Calculated properties

At the r²SCAN level, LaFeO3 [R3m] shows an enthalpy of formation of -2.77 eV atom⁻¹. In experiments on LaFeO3 (Pnma), the formation enthalpy is -1351 kJ/mol (compiled experimental thermochemistry).

According to MACE-MPA-0 (machine-learned potential), Pt₆GeSi₂ [P31m] has a lowest zone-centre optic mode frequency (negative when imaginary) of -55.05 cm^-1.

According to GGA-PBEsol, Y₂AgO₄ [I4/mmm] has a computed electronic band gap of 0.00 eV.

According to GGA-PBE, YScIn₂N₄ [Pmm2] (+1.6% uniaxial strain along [100], other dimensions held) has a CBM effective mass of 0.18 m₀.

According to LDA, cesium telluride (Cs₂Te) [Fm3̄m] has a computed lowest direct band-gap energy E_dir of 2.349 eV. As measured, Cs2Te (Pnma) has a band gap of 3.3 eV.

At the GGA-PBEsol level, molybdenum phosphide (MoP) [P6₃/mmc] (+1% biaxial strain in the (0001) plane) shows a D(E_F) of 0.428 states/eV per atom, an average electron speed at the Fermi level of 5.980 10⁵ m/s, an E(ε) − E(0) of 3.299 meV/atom and a direction-averaged in-plane stress σ_ip (positive for tension) of 3.623 GPa.

According to GGA-PBEsol, ordered Sn₀.₇₅Si₀.₂₅O₂ [Immm] (Imm2 order) has an energy relative to the Immm ordering of 0.000 meV/atom.

According to GGA-PBE, cubic tungsten(VI) oxide has a Hill-averaged shear modulus G_H of 126.8 GPa, an isotropic Young's modulus in the Voigt–Reuss–Hill (VRH) scheme of 322.4 GPa, a total energy with respect to the P6/mmm structure of -1.77 meV/atom, a ν (Hill average) of 0.272 and a longitudinal acoustic velocity (polycrystalline average) of 7.693 km s⁻¹.

At the HSE06@PBE level, a sheet of Bi₅SbSeTe₈ (-1% biaxial strain in its plane) shows a computed lowest direct band-gap energy E_dir of 1.533 eV.

At the LDA level, zinc-blende gallium antimonide [F4̄3m] (-1.6% uniaxial strain along [001]) shows a lowest zone-centre optic mode frequency (negative when imaginary) of 228.4 cm^-1.

At the GGA-PBEsol level, CaMg₂Bi₂ [P3̄m1] (-1.5% uniaxial strain along [0001]) shows a volume of 29.2 Å³ per atom. Experiment gives unstrained CaMg2Bi2 (P-3m1) a volume of 29.76 Å³/atom (diffraction).

At the GGA-PBEsol level, Mn₃Ni₃AsP₂ [P6̄] (remark: not the ground state) shows a total magnetic moment per atom of 0.80 μB per atom.

According to GGA-PBEsol, Pb₂SnTiO₆ [P4/mmm] (at 3 GPa) has a volume of 12.6 Å³ per atom.

At the PET-OMAD-S (machine-learned potential) level, CaZn2Pb2 [P4/nmm] shows a volume of 25.0 Å³ per atom.

At the r²SCAN level, BaFe₂TiO₆ [R3] shows a maximum local spin moment of 3.914 Bohr magnetons.

At the GGA-PBEsol level, thiogallate-type cadmium thioaluminate (+1% biaxial strain in the (110) plane) shows a volume of 22.4 Å³ per atom. In experiments on unstrained CdAl2S4 (I-4), the volume is 22.82 Å³/atom (diffraction).

According to GGA-PBE, beta-Y2Si2O7 [C2/m] (remark: doubtful) has a m_h* (harmonic average over directions) of 2.587 m₀.

According to r2SCAN+D3(BJ), ordered In₀.₅Ga₀.₅Se₀.₇₅Te₀.₂₅ [P3m1] (-2.4% biaxial strain in the (0001) plane) has an ε_⊥ (normal to the (0001) plane) of 1.391 %.

At the RPBE level, TiO2 [P3121] (at 5 GPa) shows a computed lowest direct band-gap energy E_dir of 3.633 eV. Experimentally, TiO2 (anatase, I41/amd) at ambient pressure has a smallest direct gap of 3.5 eV.

According to r²SCAN, CdSnSSe [Amm2] (at 6 GPa) has an electronic density of states near the Fermi level (within about 0.2 eV) of 0.185 states/eV per atom and an average electron speed at the Fermi level of 4.967 10⁵ m/s.

According to SevenNet-0 (machine-learned potential), LaLuAl₂O₆ [P4/mmm] has a Hill-averaged shear modulus G_H of 108.8 GPa, an isotropic Young's modulus in the Voigt–Reuss–Hill (VRH) scheme of 275.8 GPa, a C11 of 333.2 GPa, a C12 of 135.8 GPa, a C13 of 124.3 GPa and a C33 of 347.5 GPa.

According to BLYP, Ti₄CN₃ [Pm3̄m] has an electronic density of states near the Fermi level (within about 0.2 eV) of 0.416 states/eV per atom.

According to HSE06@PBE, ordered In₀.₅Ga₁.₅BN₃ [P3m1] has a computed lowest direct band-gap energy E_dir of 1.895 eV.

At the GGA-PBEsol level, ordered Na₀.₇₅Li₀.₂₅S [P3m1] (-1% biaxial strain in the (0001) plane) shows an ε_⊥ (normal to the (0001) plane) of 0.408 %.